crystal	space group	system	theory	remark	theoretical smallest valence-to-conduction band gap at the same k-point [eV]	measured
CaCNP	R3m, No. 160	-	PBEsol	-	1.749	-
rocksalt lithium iodide	-	at 1 GPa	GW (G₀W₀@LDA)	-	6.096	LiI (Fm-3m) at ambient pressure: band gap 6.0 eV
ordered AlSe0.5S0.5	-	ultrathin sheet	PBEsol	-	2.625	-
YAlO3	R3m	-	GW (G₀W₀@PBE)	-	5.457	-
Ge7Si5	P3m1, No. 156	-	r2SCAN	-	0.567	-
HfSiO4 (hafnium silicate)	P-3m1, No. 164	-	r²SCAN+D3(BJ)-ATM+SOC	-	4.388	-
Sn3GeSi2N8	Pm, No. 6	-	LDA	-	1.475	-
1T-tin diselenide	-	+3% uniaxial strain along [1-100]	r²SCAN+D3(BJ)	-	0.871	unstrained SnSe2 (CdI2 type (C6), P-3m1): smallest direct gap 1.62 eV (direct transition, optical absorption)
PAsO4	Pnma, No. 62	-3% biaxial strain in the (100) plane, other dimensions held	HSE06@PBE	-	6.438	-
K2NaGaP2	Ibam, No. 72	-3% uniaxial strain along [010]	GLLB-SC	doubtful: the k-points may have missed a band edge, or a crossing of bands	3.207	-
LaLuO3 (lanthanum lutetium oxide)	P3m1, No. 156	+1.5% biaxial strain in the (0001) plane	PW91	-	4.271	LaLuO3 (Pnma): optical gap 5.6 eV (at an unstated temperature, on a single crystal)
Te4Se5	P1, No. 1	P1 order with 67% unlike pairs	PBE+D3	doubtful: the gap is so narrow that the bands may be crossed or inverted	0.130	-